G₀W₀@r2SCAN run on Bi4Pb7Se13 (space group C2/m), geometry optimized at the r²SCAN+rVV10 level finished: computed band gap = 0.98 eV [lab value: band gap = 0.29 eV (monoclinic)]
HSE06+D3 run on lanthanum oxybromide (space group P4/nmm) finished: computed band gap = 5.07 eV [lab value: band gap = 5.35 eV (powder, diffuse reflectance)]